According to vdW-DF-cx, 1T-NbSe2 (P-3m1) (-0.75% uniaxial strain along [1-100]) has an atomic volume of 21.6 Å3/atom. In experiments on unstrained NbSe2 (P-6m2), the volume is 22.24 Å³/atom (diffraction).

According to OFR2, Hf3CP2 (Immm) has a theoretical E_gap of 0.00 eV.

At the mBEEF level, Cd4SSe2Te (P-4m2) shows a m_e* of 0.11 m_e.

According to PBEsol, Ca2 Cr1 Mg1 O6 (I4/m, No. 87) has a formation energy from the elements of -2.47 eV/atom.

According to PBEsol, Ca1 Pb1 Se2 (R3̄m, No. 166) has a harmonic mean of the directional hole effective masses of 0.266 m_e, a G_Hill of 30.16 GPa, a Hill Young's modulus E_H of 76.01 GPa, a stiffness matrix element C11 of 88.26 GPa and a stiffness matrix element C12 of 27.44 GPa.

At the PET-OMat-S (machine-learned potential) level, Fe2 Ni1 Pd3 (C2/m, No. 12) shows a formation energy from the elements of -0.06 eV/atom.

According to DD-RSH-CAM+SOC, Ge1 O1 S1 (Cm, No. 8) has a theoretical E_gap of 2.66 eV.

According to r2SCAN, B1 N4 P1 Si1 (R3, No. 146) (biaxial ε_∥ = +4.5%, (101̄0) plane) has a strain-induced change in total energy of 67.94 meV/atom and an avg. in-plane stress (+ = tension) of 19.50 GPa.

According to optPBE-vdW, 3R beta-CuCNS (+2% uniaxial deformation along [112̄0]) has a theoretical E_gap of 2.22 eV. In the lab, CuCNS (β, R3m) shows an optical gap of 3.6 eV (p-type, absorption edge at 345 nm, diffuse reflectance).

According to PBEsol, S2 Zr1 (P2₁/m, No. 11) has a G_Hill of 39.84 GPa, a Hill Young's modulus E_H of 102.7 GPa, a Poisson's ratio (Hill) of 0.289, an isotropic aggregate V_P of 5.539 km/s and an aggregate shear-wave velocity V_S of 3.017 km/s.

According to r2SCAN, Zn2SnTe4 (I-4) (remark: without LO-TO splitting) has a highest-frequency Γ mode without LO–TO splitting of 196 cm^-1.

According to rigid-ion Morse (force field), Mg2 O4 Ti1 (P3̄m1, No. 164) has an atomic volume of 11.8 Å3/atom.

At the LDA level, B1 Ga3 Sb4 (P4̄m2, No. 115) shows an atomic volume of 25.0 Å3/atom.

According to HSE06, Mg1 S4 Se2 Zn5 (P3m1, No. 156) (+2% equibiaxial strain in (0001), other strain components zero) has a theoretical minimum direct band gap of 2.660 eV.

According to rVV10, ordered ZrI₀.₅Cl₀.₅Br₂ (Pm, No. 6) has an atomic volume of 31.6 Å3/atom.

At the LDA level, Mn1 O4 Pt1 (I4₁md, No. 109) (remark: not the ground state) shows a net magnetization of 0.44 Bohr magnetons per atom.